orthorhombic CdMg$_{4}$Se$_{5}$ (Cmc2$_{1}$), temperature: 300 / Boltzmann equation in r2SCAN / avg. lattice thermal conductivity (LTC) at 300 K with the r2SCAN meta-GGA 6.2 W/m·K / lattice thermal conductivity along the least conductive direction at 300 K (BTE, r2SCAN) 4.89 W/m·K / highest-to-lowest directional ratio of lattice thermal conductivity κ$_{l}$ at 300 K obtained by solving the BTE with r2SCAN force constants 1.60 / ⟨Γ/ω⟩ (phonon BTE, r2SCAN, 300 K) 0.94 % / wave-like tunneling fraction of the lattice thermal conductivity at 300 K from the Boltzmann transport equation with r2SCAN 3.09 %
monoclinic MnO$_{4}$Ta (P2/c), temperature: 300 / Boltzmann equation in r2SCAN (remark: without scattering by spins) / avg. lattice thermal conductivity (LTC) at 300 K with the r2SCAN meta-GGA 8.65 W/m·K / lattice thermal conductivity along the least conductive direction at 300 K (BTE, r2SCAN) 7.30 W/m·K / highest-to-lowest directional ratio of lattice thermal conductivity κ$_{l}$ at 300 K obtained by solving the BTE with r2SCAN force constants 1.45
rhombohedral NaSmTe$_{2}$ (R-3m), temperature: 300 / Boltzmann equation in r2SCAN / avg. lattice thermal conductivity (LTC) at 300 K with the r2SCAN meta-GGA 1.89 W/m·K / lattice thermal conductivity along the least conductive direction at 300 K (BTE, r2SCAN) 0.97 W/m·K / highest-to-lowest directional ratio of lattice thermal conductivity κ$_{l}$ at 300 K obtained by solving the BTE with r2SCAN force constants 2.41 / ⟨Γ/ω⟩ (phonon BTE, r2SCAN, 300 K) 3.00 % / wave-like tunneling fraction of the lattice thermal conductivity at 300 K from the Boltzmann transport equation with r2SCAN 4.00 %
La2SnO (Cmcm), temperature: 300 / Boltzmann equation in r2SCAN (remark: without scattering by electrons; metallic, and in good metals electrons carry most of the heat; the lattice part leaves out scattering by electrons, so may be too high) / avg. lattice thermal conductivity (LTC) at 300 K with the r2SCAN meta-GGA 3.2 W/m·K / lattice thermal conductivity along the least conductive direction at 300 K (BTE, r2SCAN) 2.65 W/m·K / highest-to-lowest directional ratio of lattice thermal conductivity κ$_{l}$ at 300 K obtained by solving the BTE with r2SCAN force constants 1.44
orthorhombic CdMgSe$_{2}$ (Pna2$_{1}$), temperature: 300 / Boltzmann equation in r2SCAN / avg. lattice thermal conductivity (LTC) at 300 K with the r2SCAN meta-GGA 4.8 W/m·K / lattice thermal conductivity along the least conductive direction at 300 K (BTE, r2SCAN) 4.49 W/m·K / highest-to-lowest directional ratio of lattice thermal conductivity κ$_{l}$ at 300 K obtained by solving the BTE with r2SCAN force constants 1.17 / ⟨Γ/ω⟩ (phonon BTE, r2SCAN, 300 K) 1.10 % / wave-like tunneling fraction of the lattice thermal conductivity at 300 K from the Boltzmann transport equation with r2SCAN 1.94 %
half-Heusler IrSbZr, temperature: 300 / Boltzmann equation in r2SCAN / avg. lattice thermal conductivity (LTC) at 300 K with the r2SCAN meta-GGA 19.48 W/m·K / lattice thermal conductivity along the least conductive direction at 300 K (BTE, r2SCAN) 19.48 W/m·K / highest-to-lowest directional ratio of lattice thermal conductivity κ$_{l}$ at 300 K obtained by solving the BTE with r2SCAN force constants 1.00 / ⟨Γ/ω⟩ (phonon BTE, r2SCAN, 300 K) 0.30 % / wave-like tunneling fraction of the lattice thermal conductivity at 300 K from the Boltzmann transport equation with r2SCAN 0.24 % [lab value: thermal conductivity 9.3 W/(m K) (polycrystal, 97% dense, 300 K, laser flash)]
In2AlN3 (Cm), temperature: 300 / Boltzmann equation in r2SCAN / avg. lattice thermal conductivity (LTC) at 300 K with the r2SCAN meta-GGA 49.71 W/m·K / lattice thermal conductivity along the least conductive direction at 300 K (BTE, r2SCAN) 42.01 W/m·K / highest-to-lowest directional ratio of lattice thermal conductivity κ$_{l}$ at 300 K obtained by solving the BTE with r2SCAN force constants 1.47 / average frequency-normalised phonon broadening at 300 K at the r2SCAN level 0.4 % / wave-like tunneling fraction of the lattice thermal conductivity at 300 K from the Boltzmann transport equation with r2SCAN 0.00 %
trigonal MnPt$_{2}$Se$_{6}$ (P-31m), temperature: 300 / Boltzmann equation in r2SCAN+rVV10 (remark: without scattering by electrons or spins) / avg. lattice thermal conductivity (LTC) at 300 K with the r2SCAN meta-GGA 13.83 W/m·K / lattice thermal conductivity along the least conductive direction at 300 K (BTE, r2SCAN) 2.17 W/m·K / highest-to-lowest directional ratio of lattice thermal conductivity κ$_{l}$ at 300 K obtained by solving the BTE with r2SCAN force constants 9.04
orthorhombic B$_{3}$InO$_{6}$ (Pca2$_{1}$), temperature: 300 / Boltzmann equation in r2SCAN / avg. lattice thermal conductivity (LTC) at 300 K with the r2SCAN meta-GGA 5.38 W/m·K / ⟨Γ/ω⟩ (phonon BTE, r2SCAN, 300 K) 1.18 % / wave-like tunneling fraction of the lattice thermal conductivity at 300 K from the Boltzmann transport equation with r2SCAN 10.21 %
monoclinic GaO$_{3}$Sc (C2/m), temperature: 300 / Boltzmann equation in r2SCAN / avg. lattice thermal conductivity (LTC) at 300 K with the r2SCAN meta-GGA 21.99 W/m·K / lattice thermal conductivity along the least conductive direction at 300 K (BTE, r2SCAN) 15.37 W/m·K / highest-to-lowest directional ratio of lattice thermal conductivity κ$_{l}$ at 300 K obtained by solving the BTE with r2SCAN force constants 2.09 / ⟨Γ/ω⟩ (phonon BTE, r2SCAN, 300 K) 0.99 % / wave-like tunneling fraction of the lattice thermal conductivity at 300 K from the Boltzmann transport equation with r2SCAN 1.33 %
chalcopyrite ZnSiP2 (I-42d), temperature: 300 / Boltzmann equation in r2SCAN / avg. lattice thermal conductivity (LTC) at 300 K with the r2SCAN meta-GGA 27.73 W/m·K / lattice thermal conductivity along the least conductive direction at 300 K (BTE, r2SCAN) 27.64 W/m·K / highest-to-lowest directional ratio of lattice thermal conductivity κ$_{l}$ at 300 K obtained by solving the BTE with r2SCAN force constants 1.01 / average frequency-normalised phonon broadening at 300 K at the r2SCAN level 0.6 % / wave-like tunneling fraction of the lattice thermal conductivity at 300 K from the Boltzmann transport equation with r2SCAN 0.58 %
Ba5Bi3O (Fmmm), temperature: 300 / Boltzmann equation in r2SCAN / avg. lattice thermal conductivity (LTC) at 300 K with the r2SCAN meta-GGA 0.52 W/m·K / lattice thermal conductivity along the least conductive direction at 300 K (BTE, r2SCAN) 0.46 W/m·K / highest-to-lowest directional ratio of lattice thermal conductivity κ$_{l}$ at 300 K obtained by solving the BTE with r2SCAN force constants 1.28 / ⟨Γ/ω⟩ (phonon BTE, r2SCAN, 300 K) 3.63 % / wave-like tunneling fraction of the lattice thermal conductivity at 300 K from the Boltzmann transport equation with r2SCAN 21.83 %